{"compound": "Ti5Pd", "space_group": "P4/mmm", "method": "LDA", "density of states N(E) averaged over approximately E_F ± 0.2 eV [states/eV per atom]": 1.259}
{"compound": "Zn2GeO4", "space_group": "Cmmm", "method": "HSE06", "wavenumber of the lowest-lying optical phonon at the Brillouin zone centre (negative if imaginary) [cm⁻¹]": 86.76}
{"compound": "Ge₃Sn₃Se₂Te₄", "space_group": "C2/m, No. 12", "method": "HISS", "remark": "doubtful", "m_e* [m_e]": 0.21}
{"compound": "chalcopyrite lithium selenogallate", "method": "r2SCAN+D3(BJ)-ATM", "mean atomic volume [Å³/atom]": 22.9, "measured": "LiGaSe2 (Pna21): volume = 22.98 Å³/atom (diffraction)"}
{"compound": "B₂PAs", "space_group": "P-4m2, No. 115", "system": "+1.5% biaxial strain in the (100) plane", "method": "GFN1-xTB (tight binding)", "calculated direct band gap [eV]": 1.597}
{"compound": "ScLaTe", "space_group": "P4/nmm, No. 129", "method": "PBEsol", "bulk resistivity at room temperature [uOhm cm]": 36.4}
{"compound": "ordered Ta₀.₂₅Nb₀.₇₅P", "space_group": "Cm, No. 8", "method": "r2SCAN+rVV10", "mean atomic volume [Å³/atom]": 15.8}
{"compound": "Ga₂InPd₄Sc", "space_group": "P4/mmm, No. 123", "method": "PBEsol", "remark": "without LO-TO splitting", "maximum zone-center phonon frequency (no LO-TO splitting) [cm⁻¹]": 250}
{"compound": "Zn₂Hg₄SeTe₅", "space_group": "Cm, No. 8", "method": "SevenNet-l3i5 (machine-learned potential)", "enthalpy of formation [eV atom⁻¹]": -0.27}
{"compound": "TaTi₂LaO₈", "space_group": "I-4m2, No. 119", "method": "DD-r2SCANH", "calculated band gap [eV]": 4.69}
{"compound": "ZnHgCd₂Te₂SeS", "space_group": "Pmm2, No. 25", "method": "SevenNet-l3i5 (machine-learned potential)", "mean atomic volume [Å³/atom]": 30.4}
{"compound": "ordered Ga₀.₇₅Al₀.₂₅N", "space_group": "I-42m, No. 121", "system": "+2.4% biaxial strain in the (001) plane", "method": "PBEsol+D3(BJ)", "calculated band gap [eV]": 2.04, "measured": "Ga0.75Al0.25N (alloy, amorphous): optical gap = 4.1 eV (film, from transmission cutoff near 300 nm, UV-visible transmission)"}
{"compound": "ZnBa₂O₂Cl₂", "space_group": "C2/m, No. 12", "method": "PBEsol", "remark": "without LO-TO splitting", "maximum zone-center phonon frequency (no LO-TO splitting) [cm⁻¹]": 703}
{"compound": "Li₄Cs₂Br₅Cl", "space_group": "I-42m, No. 121", "method": "HISS+SOC", "harmonic mean of the directional hole effective masses [m_e]": 1.304, "arithmetic mean of the Voigt and Reuss shear moduli [GPa]": 9.29, "VRH Young's modulus [GPa]": 24.02, "maximum zone-centre phonon frequency ω_max of the modelled cell [cm⁻¹]": 377.4, "enthalpy of mixing ΔH_mix from the P-4m2 end members CsLi₂Br₃ and CsLi₂Cl₃ [meV atom⁻¹]": -4.219, "Poisson's ratio ν_H in the Hill approximation": 0.293}
{"compound": "MgTi2Cu3", "space_group": "P4/mmm", "method": "r2SCAN+D3(BJ)", "enthalpy of formation [eV atom⁻¹]": -0.08}
{"compound": "Co₂TaB₂", "space_group": "I4/mmm, No. 139", "system": "-1.5% biaxial strain in the (110) plane", "method": "r2SCAN", "remark": "without LO-TO splitting", "maximum zone-center phonon frequency (no LO-TO splitting) [cm⁻¹]": 715}
{"compound": "β-arsenic(III) telluride", "system": "+1.6% biaxial strain in the (0001) plane", "method": "BEEF-vdW", "calculated band gap [eV]": 0.17, "measured": "unstrained As2Te3 (C2/m): band gap = 1.0 eV (298 K)"}
{"compound": "In₂CuAgS₄", "space_group": "I-42m, No. 121", "method": "HSE06", "calculated direct band gap [eV]": 1.142, "harmonic mean of the directional hole effective masses [m_e]": 0.384}
{"compound": "Ba₄OSe₃", "space_group": "R-3m, No. 166", "method": "PBEsol", "wavenumber of the lowest-lying optical phonon at the Brillouin zone centre (negative if imaginary) [cm⁻¹]": -36.96, "direction-averaged optical dielectric constant": 5.496, "direction-averaged n(0)": 2.344, "birefringence (n_e − n_o)": 0.016}
{"compound": "GaPt₂Hf", "space_group": "P6₃/mmc, No. 194", "system": "-0.75% biaxial strain in the (11-20) plane", "method": "LDA", "calculated band gap [eV]": 0.00}
{"compound": "MgHgTe2", "space_group": "C2/m", "method": "r2SCAN-L", "remark": "doubtful: the gap is so narrow that the bands may be inverted", "m_e* [m_e]": 0.27}
{"compound": "Mg3ZnO4", "space_group": "P3m1", "system": "+1.5% biaxial strain in the (0001) plane", "method": "r2SCAN", "strain component in the direction normal to (0001) [%]": -1.212}
{"compound": "AlNiWTi", "space_group": "F-43m, No. 216", "method": "SCAN", "mean atomic volume [Å³/atom]": 13.9}
{"compound": "In3GaN4", "space_group": "Pm", "method": "GFN1-xTB (tight binding)", "mean atomic volume [Å³/atom]": 16.1}
{"compound": "Cu₃Ni₂Zr", "space_group": "P6/mmm, No. 191", "method": "HSE06", "enthalpy of formation [eV atom⁻¹]": -0.11}
{"compound": "HfTi2GeC4", "space_group": "P3m1", "method": "PBEsol", "mean atomic volume [Å³/atom]": 13.2}
{"compound": "SbP₃", "space_group": "R3, No. 146", "method": "PBEsol on HSE06 bands+SOC", "orientation-averaged electron mobility at 300 K [cm²/Vs]": 64.78, "electron mobility (⊥ c, 300 K) [cm²/Vs]": 35.76, "c-axis electron mobility at 300 K [cm²/Vs]": 122.8, "direction-averaged hole drift mobility at 300 K [cm²/Vs]": 78.21, "basal-plane hole mobility at 300 K [cm²/Vs]": 66.57, "mobility of holes in the c direction at 300 K [cm²/Vs]": 101.5}
{"compound": "Zn4STe3", "space_group": "Pmm2", "method": "r2SCAN", "remark": "without LO-TO splitting", "maximum zone-center phonon frequency (no LO-TO splitting) [cm⁻¹]": 284}
{"compound": "In₂Pt₂Ba", "space_group": "I4/mmm, No. 139", "method": "r2SCAN", "mean atomic volume [Å³/atom]": 24.3}
{"compound": "corundum-type indium sesquioxide", "system": "+1.5% biaxial strain in the (11-20) plane", "method": "PBEsol", "calculated direct band gap [eV]": 1.031, "measured": "unstrained In2O3 (cubic, Ia-3): band gap = 2.8 eV (direct)"}
{"compound": "Cu₄AuCa", "space_group": "F-43m, No. 216", "method": "PET-MAD-S 1.6 (machine-learned potential)", "mean atomic volume [Å³/atom]": 14.8}
{"compound": "Sn₂HfS₅Se", "space_group": "Cm, No. 8", "method": "GW (G0W0 from PBE)", "calculated band gap [eV]": 1.34}